Simulation summary

| compound | symmetry | case | theory | remark | result | experiment |
|---|---|---|---|---|---|---|
| trigonal Zn2STe | P3m1, #156 | - | HSE06 | - | computed minimum direct band gap 1.313 eV | - |
| trigonal Ca3Cu2Zn2P4 | P-3m1, #164 | uniaxially strained by -4.5% along [0001] | MN15 | - | computed minimum direct band gap 2.541 eV; strain-induced change in total energy 13.66 meV per atom; uniaxial stress σ (positive in tension) -4.645 GPa | - |
| monoclinic HfZrNiS4 | Cm, #8 | +1% equibiaxial strain in (001) | LAK | - | computed minimum direct band gap 0.377 eV | - |
| rhombohedral lanthanum gallate | R-3c, #167 | uniaxially strained by +3.6% along [1-100] | PBEsol | - | computed minimum direct band gap 3.576 eV | unstrained LaGaO3 (Pnma): band gap 4.4 eV |
| tetragonal AlBN2 | P-4m2, #115 | 2.5 GPa | r2SCAN | - | computed minimum direct band gap 3.631 eV | - |
| tetragonal Li7O2Cl3 | I4/mmm, #139 | 6 GPa | r2SCAN | - | computed minimum direct band gap 6.107 eV | - |
| zinc-blende SiGe | - | uniaxially strained by +0.75% along [110] | PBEsol | - | computed minimum direct band gap 1.561 eV | - |
| monoclinic magnesium hexafluorozirconate | C2/m, #12 | - | HSE06 | - | computed minimum direct band gap 9.152 eV | - |
| Cd5SSeTe3 | R3m | - | r²SCANh | - | computed minimum direct band gap 1.083 eV | - |
| chalcopyrite BeGeN2 | - | +1.6% equibiaxial strain in (001) | HSE06 | - | computed minimum direct band gap 4.343 eV | unstrained BeGeN2 (Pmc21): band gap 4.9 eV (powder, diffuse reflectance) |
| triclinic Hg3GeO4 | P1, #1 | - | HSE06+D3(BJ) | - | computed minimum direct band gap 3.523 eV; Voigt–Reuss–Hill shear modulus 16.69 GPa; Young's modulus (Voigt–Reuss–Hill average) 43.97 GPa; polycrystalline Poisson's ratio ν (Hill average) 0.318; longitudinal wave speed cL in a polycrystal 2.683 km s⁻¹; shear sound speed (polycrystalline) 1.387 km s⁻¹ | - |
| rhombohedral SnPS3 | R-3, #148 | - | rVV10 | - | computed minimum direct band gap 1.453 eV | - |
| orthorhombic LuTaN2O | Ima2, #46 | - | DSH+SOC | - | computed minimum direct band gap 2.638 eV | - |
| rhombohedral CaCdSe2 | R-3m, #166 | at the lattice parameters of CaMgSe2 | DD-PBE0 | - | computed minimum direct band gap 2.874 eV | - |
| trigonal CsAu3S2 | P-3m1, #164 | - | B1WC | - | computed minimum direct band gap 3.402 eV | - |
| RbZnP | P4/nmm | - | r²SCAN0 | - | computed minimum direct band gap 1.866 eV | - |
| La4Y2O9 | P3m1 | - | r²SCANh | - | computed minimum direct band gap 5.220 eV | - |
| monoclinic copper germanium sulfide | Cc, #9 | uniaxially strained by +0.8% along [001] | HSE06 | - | computed minimum direct band gap 1.209 eV | unstrained Cu2GeS3 (Cc): band gap 1.59 eV (exciton photoluminescence) |
| rhombohedral Sb2Se2Te | R-3m, #166 | uniaxially strained by -3% along [0001] | LDA | doubtful: the gap is so narrow that the bands may be crossed or inverted | computed minimum direct band gap 0.019 eV | - |
| SrO2 | Cmcm | +1.5% uniaxial strain along [001] | HSEsol | - | computed minimum direct band gap 4.748 eV | - |
| rhombohedral ThCdNAs | R-3m, #166 | uniaxially strained by +1.5% along [11-20] | TASK | - | computed minimum direct band gap 1.492 eV | - |
| triclinic PbGeCl2I2 | P-1, #2 | at the lattice parameters of SnPbCl2I2 | HSE06 | - | computed minimum direct band gap 3.221 eV | - |
| cubic Ba2RhVO6 | Fm-3m, #225 | at the lattice parameters of Ba2RhNbO6 | HSE06 | - | computed minimum direct band gap 1.694 eV | - |
| monoclinic NaCd2AlSe3S | Cm, #8 | - | HSE06 | - | computed minimum direct band gap 2.513 eV | - |